{"formula": "InGa2AlSb2As2", "sg": "Cm, no. 8", "case": "uniaxial [001] strain of -2%", "xc": "r²SCAN", "remark": "without LO-TO splitting", "highest phonon wavenumber at q = 0 (without LO–TO splitting) [cm^-1]": 345}
{"formula": "NaBaTi2O6", "sg": "P4/mmm, no. 123", "xc": "HSE06", "computed energy gap [eV]": 0.0}
{"formula": "ZrIrAuAl", "sg": "F-43m, no. 216", "xc": "HSE06", "computed energy gap [eV]": 0.0}
{"formula": "Hf2Ge2SeS", "sg": "P4mm, no. 99", "xc": "r²SCAN", "maximum zone-centre vibrational frequency of the computational cell [cm^-1]": 273.8, "mixing enthalpy with respect to P4/nmm HfGeSe and P4/nmm HfGeS [meV atom⁻¹]": 12.04}
{"formula": "Ga2AlP2Sb", "sg": "P3m1, no. 156", "case": "under an applied pressure of 6 GPa", "xc": "PET-MAD-S 1.6 (machine-learned potential)", "isotropic average of the lattice thermal conductivity tensor at 300 K [W m-1 K-1]": 21.20, "lattice thermal conductivity perpendicular to the c axis at 300 K [W m-1 K-1]": 25.30, "κL,c(300 K) [W m-1 K-1]": 12.99, "average κL at 300 K (isotopically pure) [W m-1 K-1]": 21.56}
{"formula": "BaYSe2F", "sg": "P4/mmm", "xc": "BEEF-vdW", "harmonic mean of the directional hole effective masses [m_0]": 0.491, "VRH shear modulus G [GPa]": 30.21, "isotropic Young's modulus in the Voigt–Reuss–Hill (VRH) scheme [GPa]": 76.06, "elastic tensor component C11 [GPa]": 110.3, "elastic tensor component C12 [GPa]": 29.09}
{"formula": "full-Heusler ScPd2Sn", "case": "uniaxial [001] strain of +2%", "xc": "CHGNet 0.3.0 (machine-learned potential)", "cell volume per atom [Å³/atom]": 18, "expt.": "unstrained ScPd2Sn (Fm-3m): volume 17.19 Å³/atom (diffraction)"}
{"formula": "WPd2", "sg": "Immm, no. 71", "case": "+1% equibiaxial strain in (001)", "xc": "PBEsol", "density of states within about 0.2 eV of the Fermi energy [states/eV per atom]": 0.574, "mean magnitude of the group velocity on the Fermi surface [10⁵ m/s]": 4.988, "strain energy [meV atom⁻¹]": 4.745, "avg. in-plane stress (+ = tension) [GPa]": 5.123}